With RPA@PBEsol, we obtain for FeAlSn [I4mm] (remark: doubtful: it includes the strain energy of another functional's geometry) an enthalpy of formation of 0.03 eV per atom.

Calculations on VMoO5 [#85] with mBEEF (remark: doubtful) yield an enthalpy of formation of -2.39 eV per atom.

With DFT (PBEsol), we obtain for MoCo4Ga3 [#139] a volume per atom of 11.9 A^3/atom.

Calculations on LaNiSn [P63/mmc] with rMS-RPBEl yield an enthalpy of formation of -0.59 eV per atom.

Calculations on CoPt7 [#225] (spins antiparallel between neighbouring (111) planes) with DFT (PBEsol) yield an electronic density of states near the Fermi level (within about 0.4 eV) of 1.422 states/eV per atom and a max. atomic spin moment m_s of 2.043 Bohr magnetons.

Calculations on Hg2Mg4S3Se3 [P3m1] with MACE-MPA-0+D3(BJ) (machine-learned potential) yield a Voigt–Reuss–Hill shear modulus of 15.64 GPa, a Young's modulus (Voigt–Reuss–Hill average) of 42.70 GPa, a C11 of 76.48 GPa, a C12 of 47.56 GPa, a C13 of 35.92 GPa and a C33 of 84.07 GPa.

With DFT (PBEsol), we obtain for MgCdZnSe3 [#186] (P = 3 GPa) an E_onset (α = 10 μm⁻¹) of 2.847 eV, a R(589 nm) of 23.01 %, an index of refraction at 589 nm of 2.829, an optical extinction coefficient at a wavelength of 589 nm of 0.192, an index of refraction at 193 nm of 2.283 and an optical extinction coefficient at a wavelength of 193 nm of 2.252.

With rMS-RPBEl, we obtain for W2VSnS8 [#156] (remark: doubtful: it includes the strain energy of another functional's geometry) an enthalpy of formation of -0.36 eV per atom.

Calculations on Ta3NbW2Cu2 [#25] with DFT (LDA) (remark: doubtful: it includes the strain energy of another functional's geometry) yield an enthalpy of formation of 0.06 eV per atom.

Calculations on Cd2Al2SiGeO8F2 [C2] (-2.4% uniaxial strain along [010]) with DSH yield a calculated smallest direct gap of 6.321 eV.

Calculations on Mg2AlVO6 [R3] with DFT (PBEsol) yield a calculated smallest direct gap of 2.126 eV.

Calculations on K2TeO4 [#139] with SevenNet-0 (machine-learned potential) (remark: without LO-TO splitting) yield a highest phonon wavenumber at q = 0 (without LO–TO splitting) of 668 cm-1.

With AM05, we obtain for CaCu5-type YCo5 (uniaxially strained by -1% along [11-20]) a net magnetization of 1.13 μ_B/atom. In experiments on unstrained YCo5 (P6/mmm), the saturation moment per atom is 1.388 μB.

With DFT (PBEsol), we obtain for W3Ir [#223] an enthalpy of formation of -0.03 eV per atom.

With DFT (LDA), we obtain for KLiMnCl6 [#149] a calculated energy band gap of 1.50 eV.

Calculations on BeHgCdS3 [#44] with DFT (r2SCAN) yield a calculated smallest direct gap of 1.331 eV.

Calculations on V3Cr3Sb2 [#155] with rSCAN yield an electronic density of states near the Fermi level (within about 0.2 eV) of 0.777 states/eV per atom.

With DFT (PBEsol), we obtain for Pb7Se3Te4 [R-3m] (+1.6% uniaxial strain along [0001]) a calculated energy band gap of 0.32 eV.

Calculations on La2SbSe [#227] ((001) in-plane biaxial strain of -1.2%) with DFT (r2SCAN) yield a volume per atom of 31.1 A^3/atom.

Calculations on RhCo3Ag3Au [#115] (keeping the RhCo3Ag3Cu lattice) with DFT (r2SCAN) (remark: doubtful: it relaxed to a cell whose proportions differ from the given one's by over 8%) yield a net magnetization of 0.83 μ_B/atom.

With DFT (PBEsol), we obtain for CaMg5Se6 [C2/m] a wavenumber of the lowest-lying optical phonon at the Brillouin zone centre (negative if imaginary) of 93.33 cm-1.

Calculations on Pb2ZrTiO6 [#123] with DFT (PBEsol) (remark: doubtful) yield an electron effective mass m* of 0.75 mₑ.

Calculations on Sc2TiZnN [#123] (-4.5% strain along the [001] axis, no transverse cell relaxation) with DFT (r2SCAN) yield an electronic density of states near the Fermi level (within about 0.2 eV) of 0.509 states/eV per atom, a strain energy E_s of 33.40 meV per atom and a uniaxial tensile stress (negative in compression) of -15.85 GPa.

Calculations on TaW5Mo4 [#123] ((001) in-plane biaxial strain of +3%) with DFT (PBEsol) yield a R(589 nm) of 58.70 %, an index of refraction at 589 nm of 3.908 and an index of refraction at 193 nm of 1.040.